Calculations on neutral Hf_i in GeHf5N8 [Pm] (28-atom cell) with DFT-r2SCAN yield a calculated largest spacing between adjacent energy levels near the Fermi level of 1.615 eV and a calculated HOMO-LUMO gap of 0.000 eV.

With revPBE+D3(BJ), we obtain for indium metal(10-10) [P63/mmc] (11.6 Å film) a near-Fermi-level density of states (DOS, window half-width ≈ 0.2 eV) of 0.470 states/eV per atom.

Calculations on a (001) slab of low cristobalite (silicon dioxide) (5.3 Å film) with DFT-PBE yield a surface energy σ of 1.89 J/m2. When SiO2 (amorphous) is measured, the mean surface energy is 0.259 J/m² (296 K, surface in air, HF solution calorimetry).

Calculations on L12 ZrIr3(111) [Pm-3m] (13.8 Å film) with PET-OMat-S (machine-learned potential) yield a surface energy σ of 2.13 J/m2.

With MACE-MPA-0 (machine-learned potential), we obtain for Ge_N (next to 2 In and 4 Sc) in ScInN2 [P4/mmm] (1 in 16) a substitutional energy of 4.87 eV.

With DFT-PBEsol, we obtain for the (001) surface of SrSi2 [P4132] (9.7 Å film) a surface energy σ of 0.96 J/m2.

Calculations on an ultrathin sheet of ZnSiCS [R3m] (5 layers) with r2SCAN+D3(BJ) yield a calculated band-gap energy of 0.00 eV.

With HSE06+D4, we obtain for Hg4ZnS5(11-20) [R3m] (6.2 Å film) an electron affinity χ of 4.38 eV.

With PBE+D3(BJ), we obtain for an ultrathin sheet of Ta2WS6 [Cm] (1 layer) an energy of cleavage of 0.56 J/m2.

Calculations on a sheet of GeBiSbTe4 with DFT-r2SCAN (remark: doubtful) yield an ionization energy of 5.38 eV.

Calculations on a (001) slab of nickel monohydride (about 11 Å thick, with Co for the outermost Ni) with WC yield a magnetic moment per atom of 0.27 Bohr magnetons per atom.

Calculations on the (11-20) surface of wurtzite GaP [P63mc] (7.7 Å film) with HSE06@PBE yield a calculated smallest direct gap of 2.587 eV. In experiments on GaP (wurtzite, P63mc), the band gap is 2.13 eV (nanostructure, 4 K).